DFT results

La2Bi2TeSe (P4mm, #99)
functional: r2SCAN+rVV10
Vzz at the Bi nucleus: -96.1 ×10²¹ V/m²
Bi-site field-gradient asymmetry parameter: 0.01
Bi quadrupolar coupling constant CQ (absolute value): 980 MHz
highest pure quadrupole resonance frequency of bismuth: 163 MHz
Vzz at the Te nucleus: -6.38 ×10²¹ V/m²
Te-site field-gradient asymmetry parameter: 0.00

chalcopyrite BeSnAs2 (I-42d, #122), Be vacancy (V_Be)
functional: DFT-HSE06
(2+/+) double donor level above the valence band: 0.07 eV
(2+/+) double donor level below the conduction band: 1.26 eV
(+/0) donor level above the valence band: 0.12 eV
(+/0) donor level below the conduction band: 1.21 eV
(0/−) acceptor level above the valence band: 0.38 eV
(0/−) acceptor level below the conduction band: 0.96 eV

CaAu2GeS4 (I222, #23)
functional: r2SCAN+rVV10
Au quadrupolar coupling constant CQ (absolute value): 632 MHz
highest pure quadrupole resonance frequency of gold: 316 MHz

Mg2IrB6 (Pbam, #55)
functional: DFT-r2SCAN
Vzz at the Ir nucleus: 4.58 ×10²¹ V/m²
Ir-site field-gradient asymmetry parameter: 0.51
Ir quadrupolar coupling constant CQ (absolute value): 90.4 MHz
highest pure quadrupole resonance frequency of iridium: 47.1 MHz

Y3AuAl3Ge2 (P-62m)
functional: DFT-r2SCAN
Y-site field-gradient asymmetry parameter: 0.22
Vzz at the Au nucleus: -7.65 ×10²¹ V/m²
Au-site field-gradient asymmetry parameter: 0.00
Au quadrupolar coupling constant CQ (absolute value): 101 MHz
highest pure quadrupole resonance frequency of gold: 50.6 MHz

La2Zr2O7 (Fd-3m, #227), Co substitutional on Zr (Co_Zr), in the growth limit that most favours this defect
functional: r2SCAN with HSE06 band edges
remark: further charges may be stable
ΔHf (EF = E_VBM + Eg/2): 1.02 eV

La2Si2O7 (P1, #1), native O interstitial (O_i), in the growth limit that most favours this defect
functional: r2SCAN with HSE06 band edges
remark: further charges may be stable
formation energy (charge +2, Fermi level at VBM): 1.03 eV

Hf3Fe2In3 (P-62m)
functional: r2SCAN with spin–orbit coupling
orbital moment per Hf atom (M ∥ c): -0.039 Bohr magnetons
orbital magnetic moment of hafnium with spins along the a axis: -0.037 Bohr magnetons

RbTlAgBr6 (C2, #5)
functional: r2SCAN+rVV10 shifted to the HSE06 gap
absorption coefficient at 589 nm from direct transitions: 13 per μm

Ba4CaAg (P4/mmm, #123)
functional: DFT-r2SCAN
magnetic moment per atom: 0.00 Bohr magnetons per atom

Cs2UO2Br4 (P2_1/c, #14), temp. 300 K
functional: r2SCAN+rVV10
median velocity of the phonons responsible for heat conduction: 1.0 km/s

Na2PtIr2Se6 (C2/m, #12)
functional: DFT-r2SCAN
Ir quadrupolar coupling constant CQ (absolute value): 204 MHz
highest pure quadrupole resonance frequency of iridium: 103 MHz

C7H9N2NaO6 (P-1, #2)
functional: r2SCAN with spin–orbit coupling
remark: The undoped crystal's own electrons and holes change the coefficient by 10 μV/K or more up to 10¹⁸ per cm³ at 900 K, and the second set's often at heavier doping and lower temperature too. Those values hang on the gap, and on giving electrons and holes the same relaxation time. r2SCAN usually makes a gap too narrow. HSE06 gives these bands a gap of 2.17 eV; The holes are so heavy that they may hop rather than move in bands, which the calculation assumes
lowest principal conductivity over scattering time at 900 K without doping: 6.3e-06 ×10¹⁸ per Ω m s

RhSb3 (Im-3, #204)
functional: revTPSS
formation enthalpy: -0.38 eV/atom
experiment: formation enthalpy -140 kJ/mol (by direct synthesis calorimetry)

Ti2Pd3Al (P2/m, #10)
functional: DFT-r2SCAN
plasma energy: 3.75 eV
RMS Fermi velocity: 4.10 ×10⁵ m/s
electrical resistivity times electron MFP: 15.7 ×10⁻¹⁶ Ω m²
minimum plasma frequency: 2.23 eV
maximum plasma frequency: 4.77 eV
electrical resistivity times electron mean free path (ρ·λ) for transport along the best axis: 11.3 ×10⁻¹⁶ Ω m²

La4YIn (P2_1/m, #11)
functional: DFT-r2SCAN
magnetic moment per atom: 0.00 Bohr magnetons per atom